Computed values

Compound	Space group	System	Theory	Remark	Result	measured
rhombohedral Zn$_{2}$BiSbO$_{6}$	R$\bar{3}$, no. 148	-	PBEsol	-	mean electronic relative permittivity 5.171; long-wavelength refractive index (mean over directions) 2.274; birefringence (extraordinary less ordinary index) 0.115	-
ilmenite-type LiNbO3	R-3	+2% biaxial strain in the (11-20) plane, other dimensions held	r²SCAN	-	energy relative to the unstrained cell 5.193 meV/atom; mean in-plane stress, positive in tension 3.548 GPa	-
B2Cl3I3	P-6	-	r2SCAN+D3(BJ)	-	computed band gap 2.93 eV	-
tetragonal CsLiZnSe$_{2}$	I$\bar{4}$m2, no. 119	-	PET-OMAD-S (machine-learned potential)	-	shear modulus (Hill average) 20.02 GPa; Young's modulus (Hill average) 48.82 GPa; elastic constant C11 63.59 GPa; elastic constant C12 11.48 GPa; elastic constant C13 15.60 GPa; elastic constant C33 49.46 GPa	-
tetragonal Hf$_{2}$ZrRh	P4/mmm, no. 123	uniaxial strain ε = +1.6% along [110]	r²SCAN	without LO-TO splitting	top optical phonon 185 cm-1	-
L21 VNi$_{2}$Ga	-	-	r2SCAN+rVV10	-	volume 11.7 Å³/atom	volume 12.23 Å³/atom (diffraction)
monoclinic Ti$_{2}$Co$_{2}$NiAl	P2/m, no. 10	-	PBEsol	-	volume 12.4 Å³/atom	-
rhombohedral ordered AlP$_{0.75}$As$_{0.25}$	R$\bar{3}$m, no. 166	-	SCAN+rVV10	-	density of states within about 0.2 eV of the Fermi level 0.237 states/eV per atom	-
Lu2Co2Al	Immm	-	HISS	doubtful: it relaxed to a cell whose proportions differ from the given one's by over 8%	computed band gap 0.00 eV	-
monoclinic K$_{2}$GaAlO$_{4}$	P2/m, no. 10	-	PBEsol	-	static permittivity 11.0	-
cubic TiAgCu$_{4}$	F$\bar{4}$3m, no. 216	-	r²SCAN	without LO-TO splitting	top optical phonon 357 cm-1	-
monoclinic Co$_{4}$Ni$_{2}$Pt$_{3}$	C2/m, no. 12	-	HSE06	-	energy of formation -0.25 eV/atom	-
rhombohedral ordered BaS$_{0.5}$Se$_{0.5}$	R3m, no. 160	same cell size and shape as Sr$_{2}$SSe	LC-ωPBE	-	computed band gap 7.44 eV	-
cubic LaIr$_{2}$	Fd$\bar{3}$m, no. 227	same cell size and shape as NdIr$_{2}$	PBEsol	-	lowest optical phonon at the zone centre (negative if imaginary) 52.37 cm⁻¹	-
trigonal CaAl$_{2}$C$_{2}$	P$\bar{3}$m1, no. 164	-	PBEsol	-	lowest optical phonon at the zone centre (negative if imaginary) 199.9 cm⁻¹; mean electronic relative permittivity 9.112; mean linear thermal expansion coefficient at 300 K 7.676 10⁻⁶/K; thermal expansion coefficient across the c axis at 300 K 5.284 10⁻⁶/K; thermal expansion coefficient along the c axis at 300 K 12.46 10⁻⁶/K; mean Grüneisen parameter at 300 K 1.269	-
tetragonal Ag$_{2}$WSe$_{4}$	I$\bar{4}$2m, no. 121	-	r2SCAN+rVV10	-	volume 26.6 Å³/atom	-
Na4HgP2	R-3m	-	r²SCAN	-	mean lattice thermal conductivity at 300 K 2.272 W/(m K); lattice thermal conductivity across the c axis at 300 K 2.426 W/(m K); lattice thermal conductivity along the c axis at 300 K 1.965 W/(m K); mean lattice thermal conductivity at 300 K with a single isotope of each element 2.276 W/(m K)	-
trigonal ordered Sc$_{0.5}$Al$_{0.5}$N	P3m1, no. 156	uniaxial [11$\bar{2}$0] strain of -2.25%, laterally clamped	HSE06	-	computed smallest direct gap 4.391 eV	-
tetragonal K$_{2}$CdGeS$_{4}$	I$\bar{4}$, no. 82	-	HSE06	-	mean electron mass 0.35 m_e	-
hexagonal LaIr$_{3}$Pt$_{2}$	P6/mmm, no. 191	-	r2SCAN+rVV10	-	density of states within about 0.2 eV of the Fermi level 0.769 states/eV per atom	-
chalcopyrite CuBSe2	I-42d	-	PBE0	-	computed band gap 3.07 eV	-
cubic CaMg$_{3}$Si$_{2}$	Pn$\bar{3}$m, no. 224	-	r²SCAN	-	volume 23.8 Å³/atom	-
SrAl	P63/mmc	-	PBEsol	-	resistivity from phonons at 300 K (in the basal plane) 33.91 μΩ cm; resistivity from phonons at 300 K (along c) 53.52 μΩ cm; electron-phonon coupling constant λ 0.230; electrons' mean free path at 300 K 12.37 nm	-
orthorhombic InGa$_{6}$As$_{5}$Sb$_{2}$	Imm2, no. 44	pressurized to 1.5 GPa	PBEsol	without LO-TO splitting	top optical phonon 265 cm-1	-